Simulation summary

Hf₂NbSe₂Te₄ [P3m1] by TASK → D(E) averaged from about 0.2 eV below to about 0.2 eV above E_F 0.321 states/eV per atom
MgCdGe₂As₄ [P1] by optB88-vdW (remark: doubtful: it includes the strain energy of another functional's geometry) → energy relative to the ordered I4̄ structure -0.222 meV atom⁻¹
CO [F4̄3m] by r2SCAN+rVV10 → D(E) averaged from about 0.2 eV below to about 0.2 eV above E_F 0.254 states/eV per atom, mean Fermi velocity ⟨v_F⟩ 4.343 10⁵ m/s, energy relative to the P213 phase 2710 meV atom⁻¹
NaAs3O4I2 [Amm2], at 8 GPa by PBEsol → electron effective mass 0.31 m₀
H3Se2 [P1], at 2 GPa by HSE06+D3 → V/N 15.3 A^3/atom
Mg₃Al₂O₆ [R3m] by SevenNet-l3i5 (machine-learned potential) (remark: without LO-TO splitting) → highest optical phonon frequency at Γ 703 cm-1
C₁₆H₆Cl₂N₄ [P2₁/c], 1 GPa by rVV10 (remark: without LO-TO splitting) → highest optical phonon frequency at Γ 3128 cm-1
MgCN2 [R-3m], -0.5% biaxial strain in the (11-20) plane by SCAN+rVV10 → calculated band-gap energy 4.40 eV
In₃BP₂Sb₂ [Pm] by r²SCAN → ΔH_f 0.05 eV per atom
MgWS₄ [P2/c] by CAM-B3LYP (remark: doubtful) → calculated smallest valence-to-conduction band gap at the same k-point 2.830 eV
Cd₂Ge₃O₈ [C2/m], -1.2% [100] uniaxial strain by HSE06 → calculated smallest valence-to-conduction band gap at the same k-point 3.662 eV
TiFe₂Si [Fm3̄m] by HSEsol → calculated smallest valence-to-conduction band gap at the same k-point 2.036 eV; vs observed: TiFe2Si (full Heusler L2_1, Fm-3m): band gap = 0.4 eV (film, 300 K, optical absorption)
ZrP₂O₆H₂ [P3̄m1], biaxially strained by +1.6% in the (0001) plane by HSE06+D3 → calculated smallest valence-to-conduction band gap at the same k-point 5.915 eV, energy difference ΔE with respect to the unstrained lattice 4.135 meV atom⁻¹, mean in-plane stress σ_∥ (positive = tensile) 3.376 GPa
Mn₂P [P6₃/mmc] by PBEsol+DMFT → largest paramagnetic-state d-shell local moment at long times 0.520 μ_B, largest instantaneous d-shell moment m_inst 2.040 μ_B, ratio of the quasiparticle effective mass to the band mass 1.703
Mn3Pt4Cu [P4/mmm] by HSE06 (remark: not the ground state; doubtful: it relaxed to a cell whose proportions differ from the given one's by over 8%) → V/N 14.9 A^3/atom
Li₆UO₆ [R3̄m], biaxially strained by +3% in the (0001) plane by TASK → calculated band-gap energy 2.60 eV
Pd₂In₃ [P3̄m1], biaxially strained by -2.4% in the (0001) plane by CHGNet 0.3.0 (machine-learned potential) → energy difference ΔE with respect to the unstrained lattice 3.492 meV atom⁻¹, mean in-plane stress σ_∥ (positive = tensile) -1.260 GPa
Cu2GeS3 [Imm2], at 5 GPa by PBEsol+D3(BJ) → D(E) averaged from about 0.2 eV below to about 0.2 eV above E_F 0.066 states/eV per atom
LaMn2Si2N [Cmmm], -1% uniaxial strain along [100] by PBEsol → total magnetic moment per atom 0.00 μB/atom
Be₈HfTi₃ [Fmmm] by HISS → calculated band-gap energy 0.00 eV
MgZn₄Se₅ [I4/mmm] by PET-OMat-S (machine-learned potential) → ΔH_f -0.56 eV per atom
Zr₃Ga [Pm3̄m] by HSE06 (remark: doubtful: it includes the strain energy of another functional's geometry) → ΔH_f -0.33 eV per atom
MnRu₂PtNi₄ [P4/mmm] by vdW-DF2 → total magnetic moment per atom 0.23 μB/atom
MgTiGe₂O₇ [C2] by BEEF-vdW → directionally averaged hole effective mass (harmonic mean) 1.671 m₀